DFT results

compound; symmetry; case; method; remark; result; measured
BiSb3Te6; -; 2D sheet, in-plane εxx = εyy = +0.5%; LAK; -; theoretical smallest direct gap 0.971 eV; -
HfNbN2; P-6m2; -; MACE-MPA-0 (machine-learned potential); -; "shear modulus (Hill average) 51.71 GPa; Young's modulus (Hill average) 141.8 GPa; elastic constant C11 223.9 GPa; elastic constant C12 169.9 GPa; elastic constant C13 122.1 GPa; elastic constant C33 391.1 GPa"; -
LaYAl2O6; Imm2; -; HSE06@PBE; -; theoretical band gap 6.1 eV; -
Li2CuP; Fm-3m; -; PET-MAD-S 1.6 (machine-learned potential); -; volume 12 Å³ per atom; Li2CuP (P-3m1): volume = 13.68 Å³/atom (diffraction)
KAlZr2O6; Amm2; -; DFT-LDA; doubtful; hole mass (harmonic mean over directions) 2.363 m_e; -
cobalt metal (Co); Fd-3m; -; r2SCAN meta-GGA; -; bulk modulus 200 GPa; Co (hcp, P63/mmc): bulk modulus = 191.4 GPa
wurtzite gallium monoarsenide; P6_3mc; +2% biaxial (10-10) strain at constant perpendicular cell length; DFT (PBE); -; lowest optical phonon at the zone centre (negative if imaginary) 58.11 cm⁻¹; -
KIn2CSb; P4mm; +3% biaxial (001) strain at constant perpendicular cell length; DFT-LDA; -; density of states within about 0.2 eV of the Fermi level 0.358 states/eV per atom; -
Sr3RuCoO7; I4mm; -; PBE+U; -; "lattice constant a 3.885 Å; lattice constant c 21.47 Å"; -
Mo4S7Se; P3m1; -; optB88-vdW; -; mean electron mass 0.66 electron masses; -
InGaAsSb; Pm; -4.5% biaxial strain in the (010) plane; PET-MAD-S 1.6 (machine-learned potential); -; "energy relative to the unstrained cell 40.06 meV/atom; mean in-plane stress, positive in tension -5.092 GPa"; -
NdMn4Co8; I4/mmm; -; DFT (PBE); -; "lattice constant a 8.427 Å; lattice constant c 4.549 Å"; -